Crystal; Space group; experimental value; Method; Remark; Calculated bandgap [eV]
CaPbS2; P4/mmm; -; HSE06; -; 1.06
Ge3Mo2O12; C2/c; -; HSE06; -; 3.86
sellaite (magnesium difluoride); -; band gap = 12.2 eV; HSE06; -; 9.47
Na5SbSe8W; Fdd2; -; HSE06; -; 2.22
thallium neodymium selenide TlNdSe2; R-3m; -; HSE06; 4f levels left out; 1.77
NbO5Sb; Cc; -; HSE06; -; 4.16
Rb4MgCl6; R-3c; -; HSE06; -; 6.24
potassium silver magnesium telluride KAgMgTe2; I-4m2; -; r2SCAN+rVV10; -; 1.95
manganese platinum antimonide Mn5Pt5Sb4; I-4; -; r2SCAN; -; 0.00
scandium aluminum oxide ScAl3O6; R3; -; TASK; -; 6.42
Al8C3N4; R3m; -; HSE06; -; 1.13
barium osmium fluoride BaOsF6; R-3; -; HSE06; -; 2.22
magnesium tin nitride Mg23SnN16; P1; -; r2SCANh; -; 0.96
Na3Ga3Sb4; I-43d; -; HSE06; -; 0.45
scandium bismuth nitride Sc3Bi2N2; R-3m; -; r2SCAN+D4; -; 0.00
BC6N5Zr12; P-3m1; -; PBEsol; -; 0.00
Hf4O16SbZr3; P1; -; HSE06; -; 2.65
B14O; R3m; -; HSE06; -; 2.59
copper(II) metasilicate; P2/m; CuSiO3 (dehydrated dioptase, R-3): band gap = 3.52 eV (powder, 300 K, UV-VIS reflectance); r2SCAN+U+rVV10; -; 2.12
F3La8O10; R-3m; -; r2SCAN; -; 0.00
beta-GaO(OH); Pmn21; GaO(OH) (Pnma): band gap = 4.9 eV (nanostructure, UV-vis absorption); HSE06; -; 5.20
Be2CaMg2Mo2N6; P-3m1; -; r2SCAN; -; 0.63
B3HK2N4; P2_1/c; -; HSE06; -; 3.27
Hf2Nb3Al2Si2; Pnma; -; r2SCAN; -; 0.00